| compound | space group | system | functional | remark | result | experiment |
|---|---|---|---|---|---|---|
| Sr2CoAuP2 | P-6m2 | - | hybrid DFT (HSE06) | doubtful: the run may have ended in a false, metastable or unconverged electronic or spin state | lowest ω<sub>opt</sub>(Γ) (< 0 if imaginary) -482.0 cm^-1 | - |
| MgO<sub>4</sub>W | C2/c | - | rVV10 | - | lowest ω<sub>opt</sub>(Γ) (< 0 if imaginary) 76.87 cm^-1 | - |
| Ir<sub>2</sub>ZnZr | P4/mmm | - | hybrid DFT (HSE06) | - | calculated band gap 0.00 eV | - |
| stannite CdCu<sub>2</sub>SiTe<sub>4</sub> | I-42m | -2% uniaxial strain along [100] | mBJ | - | calculated band gap 0.92 eV | - |
| MgZr3 | Pmmn | - | SevenNet-l3i5 (machine-learned potential) | - | G<sub>Hill</sub> 25.52 GPa; Young's modulus E in the Hill approximation 69.29 GPa; VRH Poisson's ratio 0.357; longitudinal sound speed in the polycrystalline material 4.583 km/s; transverse wave speed c<sub>T</sub> in a polycrystalline solid 2.159 km/s; Debye temperature Θ<sub>D</sub> from the average sound velocity 255.9 K | - |
| CaNiRuSi<sub>2</sub> | I-4m2 | on the lattice of CaPdRuSi2 | hybrid DFT (HSE06) | - | lowest ω<sub>opt</sub>(Γ) (< 0 if imaginary) 174.9 cm^-1 | - |
| Co<sub>3</sub>InN | Pm-3m | - | DFT-PBEsol | - | total magnetic moment per atom 0.51 μ_B/atom | - |
| L12 NbRu<sub>3</sub> | - | -2.4% biaxial strain in the (111) plane | optB88-vdW | - | lowest ω<sub>opt</sub>(Γ) (< 0 if imaginary) 129.8 cm^-1 | - |
| BaO<sub>6</sub>SiTe | P-6c2 | - | hybrid DFT (HSE06) | doubtful: it includes the strain energy of another functional's geometry | ΔE<sub>f</sub> -2.22 eV/atom | - |
| PZn<sub>7</sub> | Fm-3m | - | PET-MAD-S 1.6 (machine-learned potential) | - | lowest ω<sub>opt</sub>(Γ) (< 0 if imaginary) -53.77 cm^-1 | - |
| Rb<sub>2</sub>Te<sub>5</sub> | C2/m | - | DFT (r2SCAN) | without LO-TO splitting | highest optical phonon frequency at Γ 168 cm^-1 | - |
| TiVAlN | P-6m2 | - | DFT-PBEsol | - | elastic stiffness constant C<sub>33</sub> 336.0 GPa; elastic stiffness constant C<sub>44</sub> 143.0 GPa; VRH Poisson's ratio 0.208; longitudinal sound speed in the polycrystalline material 8.527 km/s; transverse wave speed c<sub>T</sub> in a polycrystalline solid 5.179 km/s; Debye temperature Θ<sub>D</sub> from the average sound velocity 741.9 K | - |
| AuC<sub>2</sub>Hf<sub>4</sub>Si | P-6m2 | - | DFT-PBEsol | without LO-TO splitting | highest optical phonon frequency at Γ 576 cm^-1 | - |
| InLiTe<sub>2</sub> | R-3m | - | DFT-PBEsol | - | lowest ω<sub>opt</sub>(Γ) (< 0 if imaginary) 45.35 cm^-1 | - |
| LaAgMgIn4 | P4/mmm | - | DFT-PBEsol | - | elastic stiffness constant C<sub>33</sub> 116.4 GPa; elastic stiffness constant C<sub>44</sub> 31.92 GPa; highest Γ-point phonon frequency of the simulation cell 201.1 cm^-1; mixing enthalpy with respect to P4/mmm LaAgIn<sub>5</sub> and P4/mmm LaAgMg<sub>5</sub> -42.27 meV atom⁻¹; VRH Poisson's ratio 0.271; longitudinal sound speed in the polycrystalline material 3.797 km/s | - |
| fluorite-type NiSi<sub>2</sub> | - | +2% biaxial strain in the (001) plane | r2SCAN+rVV10 | - | mean atomic volume 13.1 A^3/atom | unstrained NiSi2 (Fm-3m): volume 13.17 Å³/atom (diffraction) |
| CdK<sub>2</sub>S<sub>4</sub>Sn | I-4 | at 0.5 GPa | DFT (LDA) | - | mean atomic volume 25.8 A^3/atom | - |
| Nb2Ru2CN3 | P2/m | - | DFT-PBEsol | - | bulk modulus K 320 GPa | - |
| Nb3Mo5 | Cmmm | - | DFT-PBEsol | - | lowest ω<sub>opt</sub>(Γ) (< 0 if imaginary) 173.7 cm^-1; electron-phonon coupling strength λ 0.270; electronic mean free path ℓ at 300 K 16.77 nm | - |
| AsBrMgSe<sub>2</sub> | C2/m | - | DFT (r2SCAN) | - | ΔE<sub>f</sub> -0.88 eV/atom | - |
| GaLaNSi | P4/nmm | - | optB88-vdW | - | ΔE<sub>f</sub> -0.74 eV/atom | - |
| CdIn<sub>4</sub>P<sub>4</sub>Se | R3m | on the lattice of CdGa4P4Se | M06-2X | - | calculated E<sub>g</sub> (direct) 4.683 eV | - |
| ScAuGe | P63mc | +1% uniaxial strain along [11-20], other dimensions held | DFT-PBEsol | - | calculated band gap 0.00 eV | - |
| YNiAg | Cmcm | - | DFT (r2SCAN) | - | ΔE<sub>f</sub> -0.28 eV/atom | - |
| AuLaSn | P6<sub>3</sub>mc | -2% biaxial strain in the (0001) plane | DFT (LDA) | - | calculated band gap 0.00 eV | - |
| BN | F-43m | +1.2% uniaxial strain along [001] | HISS | - | calculated band gap 6.54 eV | unstrained BN (cubic, F-43m): band gap 6.1 eV (single crystal, indirect, absorption onset, reflectance and transmittance) |
| In3Au4Zn | P4/mmm | - | hybrid DFT (HSE06) | doubtful: it includes the strain energy of another functional's geometry | ΔE<sub>f</sub> -0.12 eV/atom | - |
| CsLiGeF6 | P312 | -1.5% biaxial strain in the (0001) plane | HISS | - | lowest ω<sub>opt</sub>(Γ) (< 0 if imaginary) 50.37 cm^-1 | - |
| AgIn2PSe2 | I-4m2 | -0.5% biaxial strain in the (001) plane | hybrid DFT (HSE06) | - | calculated band gap 0.87 eV | - |
| B<sub>2</sub>C<sub>2</sub>Sc | I4/mcm | - | PET-MAD-S 1.6 (machine-learned potential) | without LO-TO splitting | highest optical phonon frequency at Γ 1368 cm^-1 | - |
| Ca<sub>2</sub>Pt<sub>2</sub>Sn | Immm | - | hybrid DFT (HSE06) | - | calculated band gap 0.00 eV | - |
| BeZn4S5 | R3m | - | PET-OMAD-S (machine-learned potential) | without LO-TO splitting | highest optical phonon frequency at Γ 598 cm^-1 | - |